Simulation summary

[r2SCAN meta-GGA] V2ZrTiN4 (Cmmm) (remark: not the ground state; doubtful): mean density of states in a window of roughly ±0.2 eV centred on EF = 0.669 states/eV per atom
[HSE06 hybrid DFT] Sr2H2BrI (P4mm): volume = 25 Å^3/atom
[HSE06 hybrid DFT] CaAuSb (P6_3mc), +2.4% uniaxial strain along [1-100]: volume = 25 Å^3/atom; vs observed: unstrained CaAuSb (P63/mmc): volume 23.85 Å³/atom (diffraction)
[r2SCAN+D3(BJ)] fcc iridium, +1.6% biaxial strain in the (111) plane: mean density of states in a window of roughly ±0.2 eV centred on EF = 0.914 states/eV per atom, average electron speed at the Fermi level = 7.896 10⁵ m/s, direction-averaged ωp = 10.67 eV, ωp (basal plane) = 10.68 eV, c-axis Drude plasma frequency = 10.64 eV, ρ0λ averaged over transport directions = 3.757 10⁻¹⁶ Ω m²; vs observed: Ir (Fm-3m): product of resistivity and mean free path 3.8 10⁻¹⁶ Ω m² (film, 295 K, by Fuchs' model, Fuchs-Sondheimer fit of resistivity against thickness)